Calculated properties

compound; symmetry; case; theory; remark; result; expt.
NiSc2S4; C2/m; -; HSE06; not the ground state; largest spin moment on one atom 1.595 μB; -
AgAlS2; P3m1; -2.4% biaxial strain in the (11-20) plane; LDA; -; calculated smallest direct gap 1.905 eV; unstrained AgAlS2 (I-42d): band gap 3.13 eV (single crystal, room-temperature gap)
Ge1 Se1; P3m1, no. 156; -; rVV10; -; lowest optical phonon at the zone centre (negative if imaginary) 161.6 cm⁻¹; -
C1 Ge2 Pb1 Si2; Imm2, no. 44; -; BEEF-vdW; -; density of states within about 0.2 eV of the Fermi level 0.359 states/eV per atom; -
MgZn3S4; P3m1; -; HSE06; -; volume 21 Å³/atom; -
Co1 Ga2 S4; I4̄, no. 82; -; HSE06; -; formation energy -0.9 eV/atom; -
Bi1 Na1 O1 Te1; P4/nmm, no. 129; -; HSE06; -; calculated band gap 0.8 eV; -
ordered CdS₀.₄Se₀.₆; I4̄m2, no. 119; -; PBEsol; without LO-TO splitting; highest zone-center phonon frequency 273 cm-1; -
2H-ScCuO₂; P6₃/mmc, no. 194; -2% uniaxial strain along [0001]; GLLB-SC; -; calculated band gap 4.7 eV; unstrained ScCuO2 (phase not stated): optical gap 3.3 eV
Al1 B1 Ga1 In1 Sb4; Pm, no. 6; -; r2SCAN; without LO-TO splitting; highest zone-center phonon frequency 487 cm-1; -
Pb4 S2 Se1 Te1; I4̄2m, no. 121; -; AM05; doubtful: it includes the strain energy of another functional's geometry; formation energy -0.3 eV/atom; -
Mg1 Pb1 Se2; Pmn2₁, no. 31; -; r2SCAN; without LO-TO splitting; highest zone-center phonon frequency 260 cm-1; -
A15 Mo₃Sn; -; -; rev-vdW-DF2; -; density of states within about 0.2 eV of the Fermi level 0.572 states/eV per atom; -
K4HClBr2; P2/m; +1.5% biaxial strain in the (001) plane; PET-MAD-S 1.6 (machine-learned potential); -; "energy relative to the unstrained cell 1.122 meV/atom; mean in-plane stress, positive in tension 0.369 GPa"; -
BaCaSi4; P-3m1; -; PET-OMat-S (machine-learned potential); -; volume 23 Å³/atom; -
Ba2 Cd2 Sr1; P3̄m1, no. 164; on the lattice of Ba2SrIn2; r2SCAN; -; "resistivity from phonons at 300 K (in the basal plane) 119.7 μΩ cm; resistivity from phonons at 300 K (along c) 67.17 μΩ cm; electron-phonon coupling constant λ 0.611; electrons' mean free path at 300 K 3.093 nm"; -
K2LiF3; C2/c; -; HSE06; doubtful; hole mass (harmonic mean over directions) 2.547 m_e; -
Ag1 N2 P1; I4̄2d, no. 122; at 12 GPa; r2SCAN; without LO-TO splitting; highest zone-center phonon frequency 1156 cm-1; -
Er1 Te2 Tl1; R3̄m, no. 166; -; HISS; "not the ground state; doubtful: the run may have ended in a false, metastable or unconverged electronic or spin state"; net magnetic moment 0.7 μB/atom; -
NaCl-type SrO; -; +1.6% biaxial strain in the (001) plane, other dimensions held; LDA; without LO-TO splitting; highest zone-center phonon frequency 226 cm-1; unstrained SrO (Fm-3m): highest zone-centre phonon 224.2 cm⁻¹ (TO mode)
Ru1 Sn2; I4/mcm, no. 140; +1.6% biaxial strain in the (100) plane; HSE06; -; calculated band gap 0.0 eV; -
Pt3 V1 Zn2; P4/mmm, no. 123; -; r2SCAN; -; density of states within about 0.2 eV of the Fermi level 0.502 states/eV per atom; -
Ba1 Si1 Sr1 Zn1; R3m, no. 160; -; HSE06; -; calculated band gap 0.0 eV; -
Cu3 K1 Na2 P2; R3̄m, no. 166; -; HSE06; -; volume 20 Å³/atom; -